{"compound": "α-lanthanum sesquisulfide", "system": "(010) slab, 6.1 Å thick film", "method": "DFT-LDA", "mean distance to the nearest neighbour [Å]": 2.758, "distance between the film's outermost nuclei [Å]": 5.290, "shortest distance between two atoms [Å]": 2.667}
{"compound": "ordered Hf0.75Zr0.25SnS2Se2", "system": "isolated sheet", "method": "PET-MAD-S 1.6 (machine-learned potential)", "energy of formation [eV per atom]": -1.03}
{"compound": "Bi2Te2Se", "space_group": "R3m, no. 160", "system": "isolated sheet, 2 ML", "method": "RPBE+D3", "remark": "doubtful", "ionization potential [eV]": 4.81}
{"compound": "ordered In0.6Ga0.4P0.6As0.4", "space_group": "Imm2, no. 44", "system": "(010) slab, 6.1 Å thick film", "method": "DFT-LDA", "ionization potential [eV]": 5.12}
{"compound": "ScSbSe2Te", "space_group": "R3m, no. 160", "system": "isolated sheet, 1 monolayer", "method": "HSE", "remark": "doubtful", "ionization potential [eV]": 5.96}
{"compound": "ordered Ge0.5SiSn0.5C", "space_group": "Cm, no. 8", "system": "Ga atom occupying a Si lattice site (Ga(Si)), 1 of 10 replaced", "method": "MACE-MPA-0 (machine-learned potential)", "substitution energy [eV]": 0.80}
{"compound": "Hf3TaSe8", "space_group": "C2/m", "method": "DFT-LDA", "density of states within about 0.4 eV of the Fermi level [states/eV per atom]": 0.278}
{"compound": "InAlS3", "space_group": "R32", "method": "PET-MAD-S 1.6 (machine-learned potential)", "volume [Å³ per atom]": 19.7}
{"compound": "Mg6SiGe2", "space_group": "Immm, no. 71", "system": "neutral Si interstitial (Si(i)), 36-atom cell, chemical potentials of the pure elements", "method": "GGA-PBEsol", "defect formation energy [eV]": 2.00}
{"compound": "SrCu2O3", "space_group": "Cmmm, no. 65", "system": "neutral Li interstitial (Li(i)), periodic cell with 36 atoms", "method": "WC", "density of states within about 0.4 eV of the Fermi level [states/eV per atom]": 0.307}
{"compound": "ordered Mg0.5Zn0.5O", "space_group": "P3m1, no. 156", "method": "GGA-PBE", "lattice constant a [Å]": 3.298, "lattice constant c [Å]": 20.84}
{"compound": "NaCl-type strontium sulfide", "system": "(110) slab, 12.7 Å thick film", "method": "SCAN", "electron affinity [eV]": 1.73}
{"compound": "FeCo2PtNi4", "space_group": "P-4m2, no. 115", "system": "neutral Pt on the Fe site (Pt(Fe)), 32-atom cell, chemical potentials of the pure elements", "method": "r2SCAN+rVV10", "remark": "doubtful: it includes the strain energy of another functional's geometry", "defect formation energy [eV]": 0.22}
{"compound": "Ga3Sb2P", "space_group": "Imm2, no. 44", "system": "(010) slab, 6.2 Å thick film", "method": "PBE+D3(BJ)", "ionization potential [eV]": 4.73}
{"compound": "ordered W0.5Mo0.5Se2", "space_group": "C2/m, no. 12", "method": "r2SCAN+D3(BJ)", "calculated band gap [eV]": 1.03, "measured": "W0.5Mo0.5Se2 (monolayer, P63/mmc): optical gap 1.63 eV (monolayer, 12 K, photoluminescence)"}
{"compound": "LiGaSSe", "space_group": "Pmn21, no. 31", "system": "As atom occupying a Se lattice site (As(Se)), with 25% arsenic", "method": "GGA-PBEsol", "lattice constant a [Å]": 3.723, "lattice constant b [Å]": 8.420, "lattice constant c [Å]": 5.533, "mean distance from the doped site to its 4 nearest neighbours [Å]": 2.507, "change in volume per atom [%]": -0.120}
{"compound": "R8 Si", "space_group": "R-3", "method": "DFT-LDA", "volume [Å³ per atom]": 17.4, "measured": "Si (Fd-3m): volume 20.02 Å³/atom (298 K, diffraction)"}
{"compound": "ordered PtGe0.5Si0.5", "system": "(100) thin film, ~7 Å thick ({110} of the parent tetragonal lattice), outermost Ge replaced by Ti", "method": "GGA-PBEsol", "work function [eV]": 4.60}
{"compound": "Sn2PbSeTe2", "space_group": "P3m1", "system": "(11-20) surface, 6.6 Å film", "method": "HSE06@PBE", "electron affinity [eV]": 3.91}
{"compound": "ordered Sr0.5Ca0.5Cd", "space_group": "Fm-3m, no. 225", "method": "GGA-PBE", "energy of formation [eV per atom]": -0.34}
{"compound": "Ge5Si", "space_group": "P3m1, no. 156", "system": "B atom occupying a Si lattice site (B(Si)) (site 2 of 2), 1 of 6 replaced", "method": "GGA-PBEsol", "substitution energy [eV]": 0.85}
{"compound": "ordered Hf0.25Ti0.75N", "space_group": "P4/mmm, no. 123", "system": "neutral Hf vacancy (V(Hf)), periodic cell with 32 atoms", "method": "GGA-PBEsol", "density of states within about 0.4 eV of the Fermi level [states/eV per atom]": 0.363}
{"compound": "CoNiSi", "space_group": "F-43m, no. 216", "system": "Ge atom occupying a Si lattice site (Ge(Si)), 1 of 8 replaced", "method": "GGA-PBEsol", "density of states within about 0.4 eV of the Fermi level [states/eV per atom]": 1.279, "spin polarisation near the Fermi level [%]": -50.07, "net spin moment of the cell [μB]": 9.021, "largest spin moment on one atom [μB]": 1.081}
{"compound": "ordered Sn0.5Ge0.5Te", "space_group": "R3m, no. 160", "system": "(11-20) slab, 4.3 Å thick film", "method": "GGA-PBEsol", "surface energy [J/m²]": 0.27}
{"compound": "ordered GeTe0.5Se0.5", "space_group": "Pmc21, no. 26", "system": "isolated sheet, 1 monolayer", "method": "DFT-LDA", "ionization potential [eV]": 4.59}
{"compound": "titanium monosilicide", "space_group": "Cmmm, no. 65", "system": "neutral Ti on the Si site (Ti(Si)), periodic cell with 32 atoms", "method": "DFT-LDA", "density of states within about 0.4 eV of the Fermi level [states/eV per atom]": 0.656}
{"compound": "AlBN2", "space_group": "R3m, no. 160", "system": "neutral Al on the B site (Al(B)), 28-atom cell, chemical potentials of the pure elements", "method": "MACE-MPA-0 (machine-learned potential)", "defect formation energy [eV]": -1.21}
{"compound": "lead telluride", "space_group": "Fm-3m, no. 225", "system": "(110) slab, 4.5 Å thick film", "method": "DFT-LDA", "electron affinity [eV]": 3.87, "measured": "PbTe (cubic, Fm-3m): electron affinity 4.6 eV (298 K)"}
{"compound": "bcc indium", "system": "(111) slab, 9.7 Å thick film", "method": "r²SCAN", "work function [eV]": 4.05, "measured": "In (I4/mmm): work function 4.2 eV (clean surface in vacuum)"}
{"compound": "ordered SnSe1.75S0.25", "space_group": "R3m, no. 160", "method": "PET-OMat-S (machine-learned potential)", "volume [Å³ per atom]": 27.4}
{"compound": "Ag2CuAl2", "space_group": "Immm, no. 71", "system": "(001) slab, 20.4 Å thick film", "method": "GGA-PBE", "mean distance to the nearest neighbour [Å]": 2.668, "distance between the film's outermost nuclei [Å]": 18.83, "shortest distance between two atoms [Å]": 2.617}
{"compound": "ordered W0.5Mo0.5N", "space_group": "P3m1, no. 156", "system": "(11-20) slab, 7.3 Å thick film", "method": "GGA-PBEsol", "work function [eV]": 4.25}